First-principles data

## cubic ThO₂ (thorium oxide) (Fm3̄m)
PET-MAD-S 1.6 (machine-learned potential) results
average volume per atom: 14.7 Å^3/atom
experiment: volume = 14.57 Å³/atom (diffraction)

## tetragonal Pd₂Ti (I4/mmm), -2% axial strain in the [001] direction
r2SCAN results
average volume per atom: 15.1 Å^3/atom